## palladium diantimonide (PdSb<sub>2</sub>) (space group Pnnm)
WC results
V/N: 24 Å³/atom
experimental value: PdSb2 (Pa-3): volume = 22.45 Å³/atom (diffraction)

## LaNiCu2 (space group R3m)
vdW-DF-cx results
V/N: 17 Å³/atom

## CaAuSi (space group P-6m2)
HSE results
density of states within about 0.2 eV of the Fermi energy: 0.303 states/eV per atom
mean carrier speed at the Fermi energy: 8.495 10⁵ m/s

## Al<sub>6</sub>Si<sub>5</sub> (space group R-3c), -2.4% biaxial strain in the (0001) plane
HSE results
calculated energy gap: 0.7 eV

## MgZr<sub>3</sub> (space group P-6m2)
r²SCAN results
formation energy per atom: 0.1 eV per atom

## MgTiAuLi (space group F-43m)
r²SCAN results
D<sub>calc</sub>: 7.081 g/cm³
⟨d<sub>NN</sub>⟩: 2.760 Å
unit-cell edge length a: 6.374 Å
average distance from the Li site to its 8 nearest neighbors: 2.760 Å

## Lu<sub>2</sub>Mn<sub>3</sub>NiGe<sub>4</sub> (space group C222)
HSE results
calculated energy gap: 0.0 eV

## zinc-blende beryllium selenide
rSCAN results
V/N: 17 Å³/atom

## Cs<sub>2</sub>AlH<sub>5</sub> (space group P4/mmm)
HLE16 results
calculated lowest direct bandgap: 3.846 eV

## AgTlSSe (space group I212121)
r²SCAN results
formation energy per atom: -0.2 eV per atom

## 1T-titanium disulfide, +2% uniaxial strain along [11-20]
r²SCAN+D3(BJ) results
V/N: 19 Å³/atom
experimental value: unstrained TiS2 (P-3m1): volume = 18.96 Å³/atom (diffraction)

## LaYBi<sub>2</sub> (space group R-3m)
MACE-MPA-0 (machine-learned potential) results
K<sub>0</sub>: 49 GPa

## In<sub>3</sub>Ga<sub>3</sub>AlSb<sub>7</sub> (space group R3m)
r²SCAN results
D<sub>calc</sub>: 5.374 g/cm³
⟨d<sub>NN</sub>⟩: 2.697 Å
unit-cell edge length a: 4.469 Å
cell parameter along the c axis: 76.78 Å
average distance from the Sb site to its 4 nearest neighbors: 2.740 Å

## BaTaNbO6 (space group Cm)
r²SCAN results
remark: doubtful
m<sub>h</sub>* (harmonic average over directions): 1.372 m_e

## CsKSbH (space group P3m1)
MACE-MPA-0 (machine-learned potential) results
Hill shear modulus: 6.30 GPa
Hill Young's modulus E<sub>H</sub>: 16.23 GPa
elastic stiffness coefficient c<sub>11</sub>: 22.70 GPa
elastic stiffness coefficient c<sub>12</sub>: 9.86 GPa
elastic stiffness coefficient c<sub>13</sub>: 6.73 GPa
elastic stiffness coefficient c<sub>33</sub>: 23.63 GPa

## CaThI<sub>4</sub>Br<sub>2</sub> (space group C2)
r²SCAN+D3(BJ) results
V/N: 42 Å³/atom